## Ag<sub>3</sub>InS<sub>2</sub> (space group Ibam)
DFT-PBEsol results
harmonic mean of the directional hole effective masses: 0.164 m_e

## AgLiO<sub>6</sub>Ta<sub>2</sub> (space group R32), +3% biaxial strain parallel to (0001)
DFT-PBEsol results
volume per atom: 11.8 Å³/atom

## Li<sub>2</sub>O<sub>6</sub>TiW (space group R3)
MS2 results
remark: doubtful
effective mass of electrons: 2.96 m_e

## AlB5N6 (space group P-62m)
GFN1-xTB (tight binding) results
volume per atom: 10.4 Å³/atom

## Ba<sub>2</sub>Cl<sub>6</sub>Mg (space group P-3m1)
PET-MAD-S 1.6 (machine-learned potential) results
lowest ω<sub>opt</sub>(Γ) (< 0 if imaginary): -167.2 1/cm

## Cd<sub>2</sub>MgS<sub>4</sub>Zn (space group P3m1), +1.6% strain along [11-20], no Poisson relaxation
DFT-PBEsol results
calculated energy gap: 1.31 eV

## Nb<sub>3</sub>Sn<sub>2</sub>Ta<sub>3</sub> (space group R32)
DFT-PBE results
ΔE<sub>f</sub>: -0.08 eV per atom

## Co2GeS2Se (space group P21), -1.2% biaxial strain in the (010) plane
DFT-PBEsol results
energy relative to the unstrained structure: 5.174 meV atom⁻¹
average in-plane normal stress (+ tensile, − compressive): -4.808 GPa

## δ′-NNb (space group P6<sub>3</sub>/mmc), initialized in the NiAs-type phase
AM05 results
volume per atom: 10.8 Å³/atom
lab value: volume 10.55 Å³/atom (diffraction)

## Ge<sub>7</sub>Si<sub>4</sub>Sn (space group Cm)
PET-OMat-S (machine-learned potential) results
bulk modulus K: 62 GPa

## Bi<sub>2</sub>Ni<sub>3</sub>Sn<sub>2</sub> (space group Cm), -1% biaxial strain parallel to (010)
MACE-MPA-0 (machine-learned potential) results
energy relative to the unstrained structure: 1.378 meV atom⁻¹
average in-plane normal stress (+ tensile, − compressive): -1.139 GPa

## CdSSe<sub>3</sub>Zn<sub>3</sub> (space group R3m)
DFT-PBEsol results
volume per atom: 22.9 Å³/atom

## Hf<sub>5</sub>S<sub>6</sub>Se<sub>4</sub> (space group P3m1)
DFT (LDA) results
remark: doubtful: the gap is so narrow that the bands may be crossed or inverted
calculated energy gap: 0.11 eV
lab value: HfS1.2Se0.8 (alloy, CdI2-type layered hexagonal, P-3m1): band gap 1.66 eV (300 K, optical absorption)

## In (space group Fm-3m)
DFT-PBEsol results
lattice parameter a: 4.679 angstrom
ρ: 7.445 g/cm³
⟨d<sub>NN</sub>⟩: 3.308 angstrom
lab value: In (A6, I4/mmm): density 7.31 g/cm³ (298 K)

## Ba<sub>3</sub>Cd<sub>2</sub>Sb<sub>4</sub> (space group C2/m), +2% strain along [010], no Poisson relaxation
WC results
energy relative to the unstrained structure: 2.726 meV atom⁻¹
uniaxial stress σ (positive in tension): 1.250 GPa

## HfO<sub>8</sub>Ti<sub>2</sub>V (space group P-4m2), +2.4% biaxial strain parallel to (001)
DFT-PBEsol results
(001) out-of-plane strain: -3.004 %

## GeSn (space group P6<sub>3</sub>/mmc)
DFT (LDA) results
N(E) within ~0.2 eV of E<sub>F</sub>: 0.509 states/eV per atom
mean magnitude of the group velocity on the Fermi surface: 9.962 10⁵ m/s
total energy with respect to the P2/c structure: 54.51 meV atom⁻¹

## Ti3Co3Ge2Si (space group P-6), +2.4% uniaxial strain along [1-100]
DFT-PBEsol results
N(E) within ~0.2 eV of E<sub>F</sub>: 0.824 states/eV per atom
energy relative to the unstrained structure: 5.125 meV atom⁻¹
uniaxial stress σ (positive in tension): 5.015 GPa

## AlGa<sub>3</sub>N<sub>4</sub> (space group Cm)
HSE06@PBE results
calculated energy gap: 3.48 eV
lab value: AlGa3N4 (alloy, P63mc): band gap 3.95 eV (film, 106 nm, 300 K, spectroscopic ellipsometry)

## GaN<sub>6</sub>Sc<sub>4</sub>Y (space group Cmmm), +1.6% biaxial strain parallel to (010)
HSE03 results
calculated energy gap: 1.10 eV

## alpha-Ge<sub>3</sub>N<sub>4</sub>
DFT (r2SCAN) results
ΔE<sub>f</sub>: -0.16 eV per atom
lab value: Ge3N4 (phase not stated): formation enthalpy -15.1 kcal/mol (298 K)

## S<sub>3</sub>Se<sub>7</sub>Sn<sub>5</sub> (space group Cm)
PBE+D3(BJ) results
lattice parameter a: 23.03 angstrom
b lattice parameter: 3.793 angstrom
lattice constant c: 8.855 angstrom
ρ: 5.560 g/cm³
⟨d<sub>NN</sub>⟩: 2.657 angstrom
β (conventional cell): 106.4 °

## triclinic NiO<sub>6</sub>V<sub>2</sub>, +1% uniaxial strain parallel to [001]
DFT-PBEsol results
volume per atom: 10.5 Å³/atom
lab value: unstrained NiO6V2 (P-1): volume 10.88 Å³/atom (diffraction)

## N<sub>5</sub>Nb<sub>3</sub>Ti<sub>2</sub> (space group R-3m)
DFT (r2SCAN) results
calculated energy gap: 0.00 eV